Calculated properties

## NaPF6 (space group Fm-3m)
vdW-DF-C09 results
atomic volume: 14.3 Å³/atom
lab value: volume = 13.79 Å³/atom (diffraction)

## InGaBAs3 (space group Imm2)
revTPSS results
remark: doubtful: it includes the strain energy of another functional's geometry
ΔEf: 0.07 eV atom⁻¹

## CSi3 (space group P3m1)
GGA-PBEsol results
theoretical electronic band gap: 0.00 eV

## C14 SrMg2 (space group P63/mmc)
DFT-LDA results
atomic volume: 29.1 Å³/atom
lab value: volume = 31.40 Å³/atom (diffraction)

## ordered Hf0.5Zr0.5N (space group P4/mmm)
WC results
D(E) averaged from about 0.4 eV below to about 0.4 eV above EF: 0.316 states/eV per atom

## wurtzite ZnO (space group P63mc)
GGA-PBEsol results
remark: without LO-TO splitting
ω_max(Γ): 532 1/cm
lab value: highest zone-centre phonon = 551.7 cm⁻¹ (single crystal, 10 K, inelastic neutron scattering)

## InBPSb (space group R3m), +3% biaxial strain in (0001), no Poisson relaxation
optB88-vdW results
E(ε) − E(0): 19.18 meV/atom
mean in-plane normal stress in the tension-positive convention: 4.136 GPa

## marcasite-type FeSe2 (space group Pnnm), +1% uniaxial strain along [001]
DFT-LDA results
E(ε) − E(0): 1.038 meV/atom
uniaxial normal stress (compression negative): 2.296 GPa